First-principles data

Experiment gives CaSnO3 (Pnma) a bulk modulus of 166 GPa (powder, ultrasonic interferometry). CaSnO3 (Cmcm) was studied in MACE-MPA-0 (machine-learned potential), where its bulk elastic modulus equals 128 GPa.

Cd3ZnTe4 (I-42m) was studied in r2SCAN, where its bulk elastic modulus equals 43 GPa.

Within GFN1-xTB (tight binding), monoclinic GeSi₈C (Cm) is found to have a bulk elastic modulus of 93 GPa.

Within CHGNet 0.3.0 (machine-learned potential), RuCoPbO6 (P312) is found to have a bulk elastic modulus of 38 GPa.

Within r2SCAN, tetragonal CuCd₂AlS₄ (I-4) is found to have a bulk elastic modulus of 72 GPa.

orthorhombic Ca₈Pd₅AuZn₂ (Fmm2) was studied in MACE-MPA-0 (machine-learned potential), where its bulk elastic modulus equals 42 GPa.

Within PET-MAD-S 1.6+D3(BJ) (machine-learned potential), In2S5 (C2/m) is found to have a bulk elastic modulus of 23 GPa.

Fe4Si3Ge5 (C2) was studied in r2SCAN, where its bulk elastic modulus equals 135 GPa.

cubic Mg₄Pt₄Zn₃In (P-43m) was studied in PBEsol, where its bulk elastic modulus equals 92 GPa.

tetragonal Nb₄Fe₂NiPtSn₄ (I-4) was studied in PBEsol, where its bulk elastic modulus equals 170 GPa.

orthorhombic LaCeCuO₄ (Cmcm) was studied in MACE-MPA-0 (machine-learned potential), where its bulk elastic modulus equals 135 GPa.

Cs2LiAgBr3Cl (P4mm) was studied in PBEsol, where its bulk elastic modulus equals 18 GPa.